Calculated properties

Q: What does r²SCAN give for monoclinic Ba₃W₂O₉ (Cm)?
A: The calculated direct band gap is 3.30 eV.

Q: What does HSE give for Cu3AuI4 (P-43m)?
A: The calculated direct band gap is 2.01 eV.

Task: estimate the optB86b-vdW result for trigonal Ca₄Bi₂Te₃Br₂ (P3̄m1).
Answer: calculated direct band gap 0.64 eV

Task: estimate the HSE result for tetragonal NaCaAs (P4/nmm).
Answer: calculated direct band gap 1.60 eV

Task: estimate the r²SCAN result for orthorhombic LiBaCl₃ (Imma).
Answer: calculated direct band gap 5.22 eV

Task: estimate the HSE result for hexagonal yttrium tribromide (P6₃/mmc).
Answer: calculated direct band gap 3.69 eV

Task: estimate the HSE result for trigonal LaAgZnAsP (P3m1).
Answer: calculated direct band gap 1.09 eV

When NaVO3 (C2/c) is measured, the band gap is 3.1 eV (powder, 295 K, diffuse reflectance).
Task: estimate the HSE result for rhombohedral sodium vanadium trioxide (R3c).
Answer: calculated direct band gap 3.68 eV

Q: What does HSE give for tetragonal InSn₂IBr₄ (I4/mcm)?
A: The calculated direct band gap is 2.20 eV.

As measured, Na3Sb (hexagonal, Na3As type, P63/mmc) has a band gap of 1.1 eV (n-type). As measured, Na3Sb (α, P63/mmc) has a band gap of 1.1 eV.
Q: What does HSE give for cubic trisodium antimonide?
A: The calculated direct band gap is 1.09 eV and the calculated fundamental gap including spin–orbit effects is 0.89 eV.

In experiments on CsSn2Br5 (I4/mcm), the optical gap is 3.3 eV (powder, diffuse reflectance).
Task: estimate the HSE result for tetragonal CsSn₂Br₅ (I4/mcm).
Answer: calculated direct band gap 3.30 eV

Task: estimate the HSE result for cubic Hg₂NI (Fd3̄m).
Answer: calculated direct band gap 2.18 eV

Experiment gives CsH (Fm-3m) a band gap of 4.4 eV (at zero pressure).
Task: estimate the r2SCAN+rVV10 result for CsH (P63/mmc).
Answer: calculated direct band gap 2.42 eV

When AgBiTe2 (phase not stated) is measured, the density is 8.14 g/cm³ (X-ray density). When AgBiTe2 (rocksalt (B1), Fm-3m) is measured, the band gap is 0.3 eV.
Task: estimate the HSE result for rhombohedral silver bismuth ditelluride (R3̄m).
Answer: calculated direct band gap 1.42 eV, D_calc 8.06 g/cm³ and formation energy with respect to competing phases 21 meV per atom

Q: What does HSE give for orthorhombic LiBBr₄ (Cmcm)?
A: The calculated direct band gap is 5.01 eV.

Task: estimate the r2SCAN+rVV10 result for trigonal MgMn₂As₂ (P3̄m1).
Answer: calculated direct band gap 1.13 eV

Task: estimate the HSE result for SrGa2Se4 (Cccm).
Answer: calculated direct band gap 2.90 eV

Experiment gives ZnTiO3 (R-3) a band gap of 3.1 eV.
Q: What does HSE give for LiNbO3-type ZnTiO3 (R3c)?
A: The calculated direct band gap is 4.62 eV.

Task: estimate the HSE result for monoclinic RbHgGeF₆ (C2/m).
Answer: calculated direct band gap 4.11 eV, calculated fundamental gap including spin–orbit effects 4.11 eV, D_calc 4.94 g/cm³ and formation energy with respect to competing phases 8 meV per atom

Q: What does r²SCAN give for monoclinic Th₂SiN₄ (P2₁/m)?
A: The calculated direct band gap is 2.67 eV.

Q: What does HSE give for monoclinic Pb₂SnBrF₅ (Cm)?
A: The calculated direct band gap is 3.87 eV.

Task: estimate the HSE result for orthorhombic Ag₅VS₄Cl₂ (Amm2).
Answer: calculated direct band gap 1.22 eV

Q: What does r2SCAN+rVV10 give for P2Se2S (C2)?
A: The calculated direct band gap is 1.71 eV.

Q: What does HSE give for monoclinic Nb₂S₄IBr₃ (Cm)?
A: The calculated direct band gap is 1.57 eV.